Calculated properties

When Fe (Im-3m) is measured, the saturation moment per atom is 2.22 μB (magnetization).
Task: estimate the DFT (PBE) result for Fe (Im-3m).
Answer: magnetic moment per atom 1.99 Bohr magnetons per atom